Calculated properties

cubic InBi [#216] by DFT (r2SCAN) -> volume per atom 39 A^3/atom [experimental value: InBi (P4/nmm): volume = 29.88 Å³/atom (diffraction)]